DFT results

compound & symmetry & case & theory & remark & result & measured \\
\hline
InAg2 & P63/mmc, hexagonal & P = 10 GPa & MS2 & - & density of states within about 0.2 eV of the Fermi energy 0.175 states/eV per atom & - \\
HfZrO4 & Pmmn & +0.75% biaxial strain in the (001) plane & r2SCAN & - & V/N 11.3 Å^3/atom & - \\
Zn4S3Se & P3m1 & - & HSE06@PBE & - & calculated minimum vertical band gap 2.483 eV & - \\
CdAs2SnS6 & - & nanosheet & HSE06 & - & CBM depth below vacuum 4.19 eV & - \\
wurtzite indium monoantimonide & - & - & PBE & - & a-axis lattice constant 4.680 Å; length of lattice vector c 7.700 Å; mass per unit volume 5.379 g cm⁻³; average nearest-neighbor distance 2.871 Å; shortest Sb–neighbor distance in the first coordination shell 2.871 Å; d_max from Sb to its first coordination shell 2.881 Å & InSb (P63mc): a = 4.571, c = 7.522 Å (nanostructure, X-ray diffraction); InSb (zincblende, F-43m): density = 5.75 g/cm³ (single crystal) \\
GeSnC & P3m1, trigonal & - & PBEsol & - & V/N 18.0 Å^3/atom & - \\
MgZnO2 & Cmmm & started as Cmmm (form 1) & LDA & - & lowest ω_opt(Γ) (< 0 if imaginary) 67.01 1/cm; average electronic part of the relative permittivity 3.543 & - \\
NbCrAlC & P-6m2 & +0.8% biaxial strain in the (11-20) plane & AM05 & - & density of states within about 0.2 eV of the Fermi energy 0.685 states/eV per atom & - \\
ordered Ge0.5Si0.5O2 & P2, monoclinic & -0.5% [001] uniaxial strain & r2SCAN & - & εs 5.2 & - \\
indium mononitride (InN) & - & - & HSE06 & - & calculated minimum vertical band gap 0.692 eV & band gap = 0.69 eV (wurtzite, 298 K) \\
zinc-blende InP & F-43m & +1.5% biaxial strain in the (001) plane & GFN1-xTB (tight binding) & - & total energy per atom referenced to zero strain 2.840 meV/atom; average of the two in-plane principal stresses (tension taken as positive) 1.127 GPa & - \\
Al3PAs2 & Imm2 & - & PBE & - & hole conductivity effective mass (directional harmonic mean) 0.267 mₑ & - \\
MnScGe2O7 & Cmme, orthorhombic & - & PBE+U & - & E_form -2.50 eV per atom & - \\
Ni2MnCl6 & - & nanosheet & PBE & - & net spin moment 1.00 Bohr magnetons per atom & - \\
ordered Ba0.5Sr0.5ZrO3 & Fm-3m, cubic & - & HSE03 & - & calculated band gap 4.52 eV & - \\
Sn4Au2HfCa & P4/mmm, tetragonal & - & rSCAN & doubtful: it includes the strain energy of another functional's geometry & E_form -0.29 eV per atom & - \\
tetragonal yttrium oxide fluoride & - & - & GW (G0W0@PBE) & - & calculated minimum vertical band gap 7.070 eV & YOF (R-3m): band gap = 7.2 eV (powder) \\
monoclinic copper germanium sulphide & Cc, monoclinic & - & PBE & - & E_form -0.33 eV per atom & formation enthalpy = -213.7 kJ/mol, or -0.3691 eV/atom (298 K, EMF) \\
W2SSe3 & P3m1 & -0.75% biaxial strain in the (0001) plane & LDA & - & total energy per atom referenced to zero strain 1.788 meV/atom; average of the two in-plane principal stresses (tension taken as positive) -2.071 GPa & - \\
Ge2Sb2S5 & Cm, monoclinic & - & r2SCAN & - & V/N 24.9 Å^3/atom & - \\
ordered ZnS0.5Se0.5 & P3m1, trigonal & - & PBEsol & - & V/N 20.7 Å^3/atom & - \\
ordered CuGa0.5Al0.5O2 & P-3m1, trigonal & - & r2SCAN+rVV10 & - & isotropic shear modulus μ (Hill approximation) 76.55 GPa; Hill-averaged Young's modulus 201.9 GPa; elastic constant C11 292.3 GPa; elastic constant C12 89.58 GPa; elastic constant C13 103.5 GPa & - \\
Cd3ZnSe4 & P3m1 & -1.5% biaxial strain in the (0001) plane & MACE-MPA-0 (machine-learned potential) & - & V/N 28.0 Å^3/atom & - \\
ordered Sn0.125Si0.375Ge0.5 & Pmm2, orthorhombic & (001) in-plane biaxial strain of -1% & PET-OMat-S (machine-learned potential) & - & lowest ω_opt(Γ) (< 0 if imaginary) 58.18 1/cm & - \\